Q: What does r2SCAN give for Tl3Hf7TaSb4S24 [P312]?
A: The cell volume per atom is 28.7 Å³ per atom.

Q: What does r2SCAN+rVV10 give for RbInTeSe [Ima2]?
A: The cell volume per atom is 33.1 Å³ per atom.

Q: What does r2SCAN+rVV10 give for Ca2Hg5In [Pmmn]?
A: The cell volume per atom is 24.1 Å³ per atom.

Task: estimate the HSE06 result for ZnBeSe2 [Pna21].
Answer: cell volume per atom 19.9 Å³ per atom

Task: estimate the r2SCAN result for Ca3Lu3Ir3PtGe2Si4 [Cm].
Answer: cell volume per atom 19.1 Å³ per atom

Task: estimate the r2SCAN result for MgZnSiO4 [Imma].
Answer: cell volume per atom 9.5 Å³ per atom

Q: What does r2SCAN give for KY4Th3As6Te2 [R-3m]?
A: The cell volume per atom is 28.0 Å³ per atom.

Q: What does r2SCAN give for Ag2O3 [Fdd2]?
A: The cell volume per atom is 12.5 Å³ per atom.
In the lab, it shows a volume of 12.36 Å³/atom (diffraction).